Computed values

Task: estimate the r²SCAN result for C1 Ga1 Ti3 (space group Cmcm, orthorhombic).
Answer: E_form -0.76 eV atom⁻¹

Task: estimate the r²SCAN result for Ti2GaN (space group P63/mmc).
Answer: E_form -1.33 eV atom⁻¹

Q: What does r²SCAN give for CaGaGeN3 (space group Cc)?
A: The E_form is -0.75 eV atom⁻¹.

Q: What does r2SCAN+rVV10 give for rock-salt ScAs (space group Fm-3m, cubic)?
A: The E_form is -1.61 eV atom⁻¹.
Measurements on it find a formation enthalpy of -268 kJ/mol, or -1.39 eV/atom (298 K, thermochemical tables).